Calculated properties

When LiGeIrO4 (P4122) is calculated with HSE06, the volume is 11 Å³/atom.
We ran r2SCAN on Ba4AgTa3O12 (Im-3m) and found that its volume is 15 Å³/atom.
When Hg2Cd3Se3S2 (C222) is calculated with r2SCAN+rVV10, the volume is 27 Å³/atom.
When PtBeBr$_6$ (P-1) is calculated with r2SCAN, the volume is 30 Å³/atom.
We ran LDA on Hf$_{12}$PbGe$_4$C$_6$Bi (P-6) and found that its volume is 16 Å³/atom.
When Sn$_2$HgCaAs$_2$ (P-3m1) is calculated with r2SCAN+rVV10, the volume is 26 Å³/atom.
We ran HSE06 on Cs3Ga2(NH3)(NH2)F8 (P1) and found that its volume is 17 Å³/atom.
We ran r2SCAN on GeRuIrTe$_3$ (Pca2$_1$) and found that its volume is 22 Å³/atom.
When TcMnSi$_{14}$N$_{32}$ (P-1) is calculated with r2SCAN, the volume is 8 Å³/atom.
We ran r2SCAN+rVV10 on Hf$_2$O$_3$Te (P2$_1$/c) and found that its volume is 16 Å³/atom.
We ran HSE06 on Ti$_4$Sr$_4$Ge$_5$O$_{22}$ (P2$_1$/c) and found that its volume is 13 Å³/atom.
We ran r2SCAN on Hf$_2$Au$_3$LiO$_6$ (C2/m) and found that its volume is 14 Å³/atom.
When Nb$_2$Ca$_4$O$_9$ (P2$_1$/c) is calculated with r2SCAN, the volume is 13 Å³/atom.
When PtAl7F24 (P-1) is calculated with r2SCAN0, the volume is 11 Å³/atom.
We ran HSE06 on Zn$_5$Mg$_2$O$_7$ (Cc) and found that its volume is 12 Å³/atom.
When Zn$_8$Ta$_7$O$_{27}$NS (Pm) is calculated with r2SCANh, the volume is 13 Å³/atom.
When CuBi$_2$NdO$_4$Cl$_2$ (I-4m2) is calculated with HSE06, the volume is 18 Å³/atom.
When GaMgAsS (R3m) is calculated with r2SCAN+rVV10, the volume is 23 Å³/atom.
We ran r2SCAN on Al$_7$Ga$_4$Sc$_3$ (P4/mmm) and found that its volume is 17 Å³/atom.
We ran HSE06 on Ca$_9$Si$_4$O$_{18}$ (P2$_1$/c) and found that its volume is 14 Å³/atom.
We ran r2SCAN on CdHg$_5$Nb$_3$Ta$_{18}$Ti$_3$ (Cmm2) and found that its volume is 18 Å³/atom.
When NiV2O6 (C2/m) is calculated with r2SCAN+U+rVV10, the volume is 11 Å³/atom. In experiments on NiV2O6 (P-1), the volume is 10.88 Å³/atom (diffraction).
We ran r2SCAN on SnHf$_2$B$_3$ (P-3m1) and found that its volume is 13 Å³/atom.
When Al$_4$Au$_2$Ni$_3$ (I4/mmm) is calculated with r2SCAN, the volume is 13 Å³/atom.